DFT results

Calculations on ScInN2 [R3m] with PBE (remark: doubtful) yield an orientationally averaged electronic relative permittivity εr,∞ of 7.129 and a long-wavelength index of refraction (isotropic average) of 2.670. With rev-vdW-DF2, we obtain for ordered PbS0.375Se0.625 [Pm] a unit cell dimension a of 4.306 angstrom, a b of 8.611 angstrom, a lattice parameter c of 12.21 angstrom, a D_calc of 7.881 g/cm³, a mean distance to the closest neighbouring atom of 3.010 angstrom and an angle β between the conventional lattice vectors a and c of 90.01 degrees. With PBEsol, we obtain for MgCd2Zn5Se8 [P3m1] a hole effective mass mh* harmonically averaged over directions of 0.322 m_0. Calculations on ordered W0.5Mo0.5Se2 [P-6m2] (+2.4% biaxial strain in the (0001) plane) with PBE0@PBE (remark: doubtful: the step to a band edge, which was taken from another method's bands, may not hold here) yield a calculated smallest direct gap of 2.381 eV. Experiment gives unstrained W0.5Mo0.5Se2 (alloy, P63/mmc) a smallest direct gap of 1.6 eV (80 K, reflectance). Calculations on HgZnSn2O6 [R3] (-1.2% biaxial strain in the (0001) plane) with optB88-vdW yield a calculated smallest direct gap of 0.685 eV. Calculations on KFeSe2 [C2/c] (-0.75% biaxial strain in the (001) plane) with PBEsol (remark: doubtful: the gap is so narrow that the bands may be inverted) yield a conduction-band effective mass of 2.06 m_0. With PBEsol, we obtain for Ni2InBi [Immm] (on the lattice of Ni2InSb) a density of states within about 0.2 eV of the Fermi energy of 0.572 states/eV per atom and an average electron speed at the Fermi level of 5.314 10⁵ m/s. Calculations on CoNi [Fd-3m] with LDA (remark: doubtful: it includes the strain energy of another functional's geometry) yield a formation energy from the elements of 0.02 eV per atom.